First-principles data

compound & space group & case & method & volume [Å³ per atom] & experimental value \\
\hline
ordered ReSTe0.75Se0.25 & R3m & under biaxial strain of -0.5% in the (0001) plane & DFT-r2SCAN & 21 & - \\
silicon diselenide & I-42d & - & DFT-r2SCAN & 26 & SiSe2 (Ibam): volume 28.25 Å³/atom (diffraction) \\